First-principles data

formula & symmetry & system & theory & remark & result & expt. \\
\hline
BaNiF6 & - & (11-20) film, about 11 Å thick, with Cl for the outermost F & DFT (PBEsol) & - & net spin moment 0.12 μB/atom & - \\
YLaCa$_2$ & P4mm & - & PET-OMat-S (machine-learned potential) & - & E$_f$ 0.05 eV atom⁻¹ & - \\
B8 AlP & - & - & MS1 & - & N(E) within ~0.4 eV of E$_F$ 0.149 states/eV per atom & - \\
Zn$_2$Ti$_3$N(001) slab & P4$_1$32 & d$_{slab}$ = 10.1 Å & HSE06 hybrid DFT & doubtful: it includes the strain energy of another functional's geometry & surface formation energy 2.16 J/m2 & - \\
AgScCs$_2$F$_6$ & Fm$\bar{3}$m & neutral Ag antisite on the Sc site, 40 atoms per supercell & DD-RSH-CAM & - & calculated largest spacing between adjacent energy levels near the Fermi level 4.800 eV; calculated energy gap between occupied and unoccupied states 1.074 eV; M$_{tot}$ per cell 2 μB; maximum site-projected spin moment 0.784 μB & - \\
Pt$_2$HfScLa & I$\bar{4}$m2 & - & DFT (PBEsol) & - & bulk modulus 118 GPa & - \\
FeZn$_5$Hg$_3$Se$_9$ & Cm & small pair separation & DFT (PBEsol) & doubtful & pair interaction energy E$_{int}$ (negative values indicate attraction) 0.131 eV & - \\
ordered BaPdSe$_{1.5}$S$_{0.5}$ & Pm & - & WC & - & volume per atom 27.2 Å³ per atom & - \\
YAlO3 & Pnma & - & HSE06 hybrid DFT & - & volume per atom 10.1 Å³ per atom & YAlO3 (P63/mmc): volume = 12.34 Å³/atom (diffraction) \\
Ga$_2$S$_2$Te & I4$_1$md & substitutional Fe on the Ga site, 1 out of 16 & HSE06 hybrid DFT & - & lattice constant a 7.162 angstrom; length of lattice vector c 10.31 angstrom; average nearest-neighbor distance at the 4-coordinate dopant site 2.383 angstrom; volume change per atom 0.224 % & - \\
Ir3NiSi2 & P-4m2 & Ge substituting for Si, 1 in 8 & r2SCAN meta-GGA & - & N(E) within ~0.4 eV of E$_F$ 0.575 states/eV per atom & - \\
Cu$_2$Nb$_3$ & I4/mmm & substitutional W on the Nb site (next to 2 Cu and 12 Nb), 1 out of 15 & r2SCAN meta-GGA & - & substitution energy -0.08 eV & - \\
Ruddlesden-Popper Sr3Fe2O6 & I4/mmm & (101) surface, 3.7 Å film & DFT (PBEsol) & not the ground state & surface formation energy 0.83 J/m2 & - \\
SrCr4Se8 & R-3m & V substituting for Cr (site 1 of 2), 1 in 8 & DFT (PBEsol) & - & lattice constant a 7.034 angstrom; length of lattice vector c 21.94 angstrom; average nearest-neighbor distance at the 6-coordinate dopant site 2.478 angstrom; volume change per atom -0.344 % & - \\
In$_3$Au$_4$SbO$_8$ & R$\bar{3}$m & - & r²SCAN-L & doubtful: it includes the strain energy of another functional's geometry & alloy formation enthalpy from the R$\bar{3}$m parent compounds AuInO$_2$ and AuSbO$_2$ -17.13 meV per atom & - \\
Sn$_2$CuAu$_2$Ni$_3$ & Pm & neutral Cu antisite on the Ni site (site 3 of 3), 32-atom supercell, referenced to the pure elements & HSE06 hybrid DFT & doubtful: it includes the strain energy of another functional's geometry & energy of formation 0.10 eV & - \\